Crystal  Symmetry  System  Theory  Remark  Result  experiment
InAlPSb  P3m1  -  MACE-MPA-0 (machine-learned potential)  -  enthalpy of formation -0.2 eV per atom  -
Nb2CN  Pmm2  -  PBE  -  average volume per atom 11 Å³/atom  -
Cu₂NiSn  Cmcm  -  PBEsol  -  density of states within about 0.4 eV of the Fermi energy 0.457 states/eV per atom  -
LiCdB₂  P3̄m1  2 + 2 superlattice  PET-OMat-S (machine-learned potential)  -  enthalpy of formation 0.2 eV per atom  -
PtO₂ (platinum dioxide)  -  nanosheet, two layers, turned 180°, O over O  PBE  -  E_vac − E_VBM 6.9 eV  -
CoPtCu  Imm2  -  PET-OMat-S (machine-learned potential)  -  average volume per atom 13 Å³/atom  -
Sn (tin)  P6/mmm  -  PBEsol  -  average volume per atom 27 Å³/atom  Sn (I41/amd): volume = 27.05 Å³/atom (diffraction)
WSeTe  -  nanosheet, two layers, turned 180°, Se over W  rVV10  -  unit-cell parameter a 3.470 Å; avg. NN distance r_NN 2.645 Å; distance between the outermost atomic planes 10.40 Å; center-to-center interlayer distance 6.871 Å  -
HfSTe  -  sheet, two layers, parallel, S over Te  LDA (VWN)  -  density of states within about 0.2 eV of the Fermi energy 0.352 states/eV per atom  -
Hf₂N₂IBr  -  nanosheet, two layers, parallel, I over Br  HSE06@PBE  -  computed smallest direct gap 2.796 eV  -
FePt₂Ni  P4/mmm  -  PBE  -  enthalpy of formation -0.2 eV per atom  -
WSe₂ (tungsten diselenide)  -  nanosheet, two layers, parallel, Se over W  PBE  doubtful  E_vac − E_VBM 5.0 eV  -
Hf4CN3  C2/m  -  r²SCAN  -  average volume per atom 12 Å³/atom  -
CoCl2  -  sheet, two layers, parallel, Cl over Cl  LDA  -  work function φ 6.2 eV  -
NaBiTeSe  P3m1  1 + 1 superlattice  PBE  -  ρ_calc 4.819 g cm⁻³; avg. NN distance r_NN 2.896 Å; unit-cell parameter a 5.102 Å; unit cell dimension c 6.704 Å; mean bond length at the Te site for 4-fold coordination 2.934 Å; mean bond length at the Se site for 4-fold coordination 2.995 Å  -
BaSrPt2Al2  Pmm2  2 + 2 superlattice  r²SCAN  -  density of states within about 0.4 eV of the Fermi energy 0.615 states/eV per atom  -
BaSrO₄  P4/mmm  1 + 1 superlattice  PBEsol  -  enthalpy of formation -1.9 eV per atom  -
SnS₂ (tin disulfide)  -  nanosheet, two layers, turned 180°, S over S  PBE+D3(BJ)  -  E_vac − E_VBM 6.7 eV  -
SnBiSbTe₄  -  nanosheet, two layers, parallel, Te over a deeper Te  WC  doubtful  EA 4.5 eV  -
Zn₂SnSiO₆  R3  -  HSE06@PBE  -  computed energy band gap 4.0 eV  -
HfTiPdZn  P4mm  3 + 3 superlattice  PBEsol  -  average volume per atom 16 Å³/atom  -
Th₂N₂BrCl  P4mm  1 + 1 superlattice  PBEsol  -  compression modulus 76 GPa  -
PdPtGeSi  Pm  1 + 1 superlattice  PET-OMAD-S (machine-learned potential)  -  enthalpy of formation -0.6 eV per atom  -
Pd2SiGe  Pmc21  1 + 1 superlattice  PET-OMAD-S (machine-learned potential)  -  Debye temperature (elastic) 335.1 K  -